zinc-blende MgTe, [001]–[110] shear strain: +4.5% / r²SCAN / lowest q = 0 optical phonon frequency ν_opt (minus sign if imaginary) 236.3 1/cm / average electronic part of the relative permittivity 4.968 / mean long-wavelength refractive index 2.229
Fe3Ni3SbAs2 [P-62m] / LDA (remark: not the ground state) / electronic density of states near the Fermi level (within about 0.4 eV) 0.946 states/eV per atom / spin polarization near the Fermi level -49.75 % / maximum local spin moment 2.615 Bohr magnetons
CaAuLi [Imm2], at 3 GPa / BEEF-vdW / atomic volume 21.5 Å^3/atom
CoGe2Al6 [P-62m] / LDA / atomic volume 15.5 Å^3/atom
ScAg2Zn3 [P6/mmm] / WC / electronic density of states near the Fermi level (within about 0.2 eV) 0.466 states/eV per atom
SrPbHf2O6 [Imm2] / HSE06+BSE / refractive index at 589 nm including excitonic effects 2.415
Cd2YSi2 [I4/mmm] / PET-MAD-S 1.6 (machine-learned potential) / lowest q = 0 optical phonon frequency ν_opt (minus sign if imaginary) 74.96 1/cm
In4P3As [R-3m] / HSE12s / lowest q = 0 optical phonon frequency ν_opt (minus sign if imaginary) 50.65 1/cm
Sc3CoAl3Ge2 [P-62m] / SCAN (remark: doubtful: it includes the strain energy of another functional's geometry) / formation enthalpy -0.80 eV per atom
MoTe2 [P-6m2] / CAM-B3LYP / calculated band-gap energy 3.59 eV [experiment: MoTe2 (2H (alpha), P63/mmc): band gap = 0.96 eV (77 K, scanning tunneling spectroscopy)]
Ta2TiRh9 [P-3m1] / r²SCAN / formation enthalpy -0.66 eV per atom
In8SnPb [C2/m], -0.8% isotropic strain within the (010) plane / HSE12s (remark: doubtful: the k-mesh, or the interpolation on it, may be too coarse) / strain energy 0.650 meV per atom
Ba2CuNiGe6 [Amm2], at 4 GPa / r²SCAN / atomic volume 19.7 Å^3/atom
Ti5Ir [Cmmm] / SevenNet-l3i5 (machine-learned potential) / Voigt–Reuss–Hill shear modulus 20.63 GPa / Hill-averaged Young's modulus 58.59 GPa / Poisson's ratio (Voigt–Reuss–Hill average) 0.420 / longitudinal wave velocity of the polycrystalline aggregate 4.532 km/s / polycrystalline transverse sound velocity 1.682 km/s / θD from the mean sound velocity 223.8 K
Ba2TiTaO6 [Fm-3m] / r²SCAN+rVV10 / electronic density of states near the Fermi level (within about 0.2 eV) 0.228 states/eV per atom
InAl3PSb3 [R3m] / CAM-B3LYP+SOC / atomic volume 28.1 Å^3/atom